First-principles data

With DFT (PBEsol), we obtain for ScAgCuIn [F$\bar{4}$3m] (+1% (001) biaxial strain) a wavenumber of the lowest-lying optical phonon at the Brillouin zone centre (negative if imaginary) of 102.8 1/cm.
Calculations on SnGe$_2$Br$_6$ [C2/m] with evGW0@r²SCAN yield a computed minimum direct energy gap of 3.217 eV.
Calculations on InScMo$_2$O$_8$ [P$\bar{3}$m1] (keeping the InAlMo$_2$O$_8$ lattice) with DFT (r2SCAN) yield a computed minimum direct energy gap of 2.551 eV.
Calculations on Ag2B2SeS3 [P1] with hybrid DFT (HSE06) (remark: doubtful: it relaxed to a cell whose proportions differ from the given one's by over 8%) yield a Γ-point frequency of the computational cell's topmost phonon branch of 818.3 1/cm.
With DFT (LDA), we obtain for wurtzite GaN [P63mc] (+3% biaxial strain in the (11-20) plane) an average volume per atom of 12 Å3/atom. When unstrained GaN (P63mc) is measured, the volume is 11.52 Å³/atom (diffraction).
Calculations on Ba$_3$Mg$_2$As$_4$ [C2/m] (under an applied pressure of 6 GPa) with PET-OMAD-S+D3(BJ) (machine-learned potential) yield an average volume per atom of 25 Å3/atom.
Calculations on TlCu$_2$InCl$_6$ [R$\bar{3}$] (under an applied pressure of 2 GPa) with DFT (PBEsol) (remark: without LO-TO splitting) yield a highest phonon wavenumber at q = 0 (without LO–TO splitting) of 302 1/cm.
With HISS, we obtain for Cs$_2$VI$_3$F [Immm] a largest local magnetic moment (spin contribution) of 2.492 Bohr magnetons.